Task: estimate the r2SCAN result for the Ti-Ru-Al compound TiRu₃Al₆ (Amm2) ((010)-plane biaxial strain: +1%).
Answer: density of electronic states g(E) within roughly 0.2 eV on either side of the Fermi level 0.349 states/eV per atom, strain energy 2.894 meV/atom and avg. in-plane stress (+ = tension) 3.176 GPa

Q: What does PBEsol give for B₅Sb₃As₂ (Imm2)?
A: The ΔH_f is 0.25 eV/atom.

Task: estimate the revPBE result for Sr2HfZrO6 (P4/mmm).
Answer: computed band gap 3.46 eV

Q: What does PBE give for Cd6TeS3Se2 (Cm) (-0.5% biaxial strain in the (001) plane)?
A: The volume is 28.7 Å3/atom.

Q: What does PET-OMat-S (machine-learned potential) give for L12 TiAl3 (Pm-3m)?
A: The volume is 15.8 Å3/atom.

Q: What does PBE give for In₃AlP₄ (indium aluminum phosphide) (R3m)?
A: The computed band gap is 1.06 eV.
When In3AlP4 (alloy, P63mc) is measured, the band gap is 2.05 eV (nanostructure, 300 K, cathodoluminescence).

Task: estimate the r²SCAN+D4 result for S (P3121) (+0.8% biaxial strain in the (11-20) plane).
Answer: volume 25.5 Å3/atom
Measurements on unstrained S (Fddd) find a volume of 25.76 Å³/atom (298 K, diffraction).

Q: What does PBEsol give for FeNiF₄ (iron nickel fluoride) (Cmmm)?
A: The density of electronic states g(E) within roughly 0.2 eV on either side of the Fermi level is 0.635 states/eV per atom, the spin polarization near the Fermi level is -100 % and the maximum local spin moment is 3.518 μ_B.

Task: estimate the PBE result for Ti₂ZrMoSi₄ (titanium zirconium molybdenum silicide) (Pm) (+3.6% [100] uniaxial strain).
Answer: longest Si–neighbour distance in the first coordination sphere 2.875 Å and average lateral strain -0.881 %

Q: What does PBEsol give for Sn₂TiN₂O (I4/mmm)?
A: The density of electronic states g(E) within roughly 0.2 eV on either side of the Fermi level is 0.340 states/eV per atom.

Task: estimate the r2SCAN result for Mg₆SeTe₅ (Cmmm) ((001)-plane biaxial strain: +1.6%).
Answer: longest Te–neighbour distance in the first coordination sphere 3.280 Å and lattice strain Δd/d_0 of the (001) planes -0.932 %

Q: What does PBEsol give for NaScPd6O8 (Pm-3)?
A: The lowest q = 0 optical phonon frequency ν_opt (minus sign if imaginary) is 126.1 cm⁻¹.

Q: What does PBEsol give for a nanosheet of PbSb₂Te₄?
A: The E_vac − E_VBM is 5.06 eV.

Task: estimate the r2SCAN result for BaMo₆S₈ (barium molybdenum sulfide) (R3̄) ((0001)-plane biaxial strain: -1%).
Answer: cell length a 9.274 Å, c-axis lattice parameter 11.89 Å, ρ 5.452 g/cc, mean nearest-neighbor separation 2.455 Å, shortest Ba–neighbor distance in the first coordination shell 3.009 Å and longest Ba–neighbour distance in the first coordination sphere 3.212 Å
When unstrained BaMo6S8 (R-3) is measured, a = 9.277, c = 11.793 Å (177 K, diffraction).

Task: estimate the GW (G0W0 from PBE) result for Mg2GeSiO6 (R3) (+1% biaxial strain in the (0001) plane).
Answer: computed E_g^dir 6.941 eV

Task: estimate the SevenNet-l3i5 (machine-learned potential) result for hexagonal gadolinium oxide (P3̄m1).
Answer: volume 14.5 Å3/atom
When Gd2O3 (Ia-3) is measured, the volume is 15.80 Å³/atom (293 K, diffraction).